Calculated properties

Formula, Space group, System, experiment, Theory, Remark, Result
Bi2Mg2Ba, P-3m1, -, -, DFT (PBE), -, frequency of the lowest Γ-point optical mode (negative values denote imaginary frequencies) 48.67 cm^-1
Ga4TeSeS2, Fmm2, -, -, DFT (PBEsol), -, atomic volume 22.6 Å³ per atom
WNbO5, I4mm, -, -, DFT (PBEsol), -, atomic volume 18.1 Å³ per atom
PtCoRuSi6, P3m1, +0.75% shear strain between [1-100] and [0001], -, DFT (PBEsol), -, DOS within ~0.2 eV of E_F 0.379 states/eV per atom; ΔE vs. the undeformed cell 1.868 meV atom⁻¹; shear component of the stress tensor 0.315 GPa
tulameenite (CuPt2Fe), -, -, -, DFT (PBE), not the ground state; doubtful: it includes the strain energy of another functional's geometry, formation energy -0.15 eV per atom
ZrS2, -, "sheet, on the lattice of PtS2", -, DFT (PBE), -, conduction band minimum below the vacuum level 5.41 eV
Ru2LaGe2, I4/mmm, +2% biaxial strain in the (110) plane, -, DFT (PBEsol), -, strain along the (110) plane normal -1.165 %
AlB3N2As2, R3m, -, -, DFT-LDA, -, DOS within ~0.2 eV of E_F 0.068 states/eV per atom
Zr2SrBaO6, P4/mmm, -, -, DFT (PBE), -, formation energy -3.30 eV per atom
AlTi, P-6m2, +2% biaxial strain in the (0001) plane, -, DFT (PBEsol), -, atomic volume 16.7 Å³ per atom
AlScLa2O6, P4/mmm, -, -, B3LYP, -, calculated smallest valence-to-conduction band gap at the same k-point 4.832 eV
ordered AlP0.4As0.6, R3m, -, -, GFN1-xTB (tight binding), -, frequency of the lowest Γ-point optical mode (negative values denote imaginary frequencies) 41.27 cm^-1
ScBi2FeO6, R3, "+1.5% uniaxial strain along [0001], other dimensions held", -, DFT (PBEsol), not the ground state, frequency of the lowest Γ-point optical mode (negative values denote imaginary frequencies) 80.90 cm^-1
HfN, P6_3/mmc, -1% biaxial strain in the (0001) plane, "unstrained HfN (Fm-3m): band gap 0 eV (a metal, no gap)", DFT (PBE), -, calculated band gap E_g 0.00 eV
Ca2NCl, R-3m, -, -, DFT (PBEsol), without LO-TO splitting, maximum zone-center phonon frequency (no LO-TO splitting) 431 cm^-1
AgMo, Cmmm, "+2% uniaxial strain along [001], other dimensions held", -, LAK, doubtful, average Fermi velocity 5.226 10⁵ m/s